DFT results

r2SCAN run on tetragonal NaCuS in P4/nmm, tetragonal finished: optical dielectric constant calculated with r2SCAN = 6.05
r2SCAN+rVV10 run on rhombohedral FrRaF3 in R-3c, rhombohedral finished: net spin moment = 0.00 μB/atom
r2SCAN run on rhombohedral CoGeF6 in R-3, rhombohedral finished: E_f = -2.52 eV/atom
r2SCAN+U run on Ba3BiMnF5 in P4/nmm finished: net spin moment = 0.00 μB/atom
r2SCAN+U fit to orders run on monoclinic Mn3Fe2O2F8 in P2_1, monoclinic, transition: Curie finished: Curie-Weiss temperature from energy mapping = -557 K
RPBE against the same mixture run on orthorhombic Cu2MnO4 in Imma, orthorhombic, compare: mixture finished: RPBE energy relative to the mixture of competing phases = 19 meV per atom
r2SCAN run on rhombohedral Na3CuC4 in R-3m, rhombohedral finished: net spin moment = 0.00 μB/atom
r2SCAN run on orthorhombic EuNbO3 in Imma, orthorhombic finished: atomic volume = 13.0 Å³ per atom [experimental value: volume = 12.99 Å³/atom (300 K, diffraction)]
r2SCAN+D4 run on orthorhombic LaTeI in Pmmn, orthorhombic finished: atomic volume = 43.9 Å³ per atom
HSE06 run on hexagonal NaAg(CN)2 in P6_3/mmc, hexagonal finished: theoretical energy band gap = 3.67 eV
r2SCAN run on hexagonal Na3Sr3VAs4 in P6_3mc, hexagonal finished: atomic volume = 27.8 Å³ per atom
r2SCAN+U run on monoclinic U2O5(OH) in C2/m, monoclinic finished: E_f = -2.90 eV/atom
PBE run on CaAlGeH in P3m1 finished: net spin moment = 0.00 μB/atom
PBE run on Li6CuO2(O2)4 in Cm finished: E_f = -1.07 eV/atom
r2SCAN+rVV10 run on orthorhombic Cs2FeCl4 in Pnma, orthorhombic finished: atomic volume = 32.2 Å³ per atom
HSE06 run on rhombohedral gallium telluride (GaTe) in R3m, rhombohedral finished: theoretical energy band gap = 1.00 eV [experimental value: GaTe (layered, C2/m): band gap = 1.8 eV (0 K)]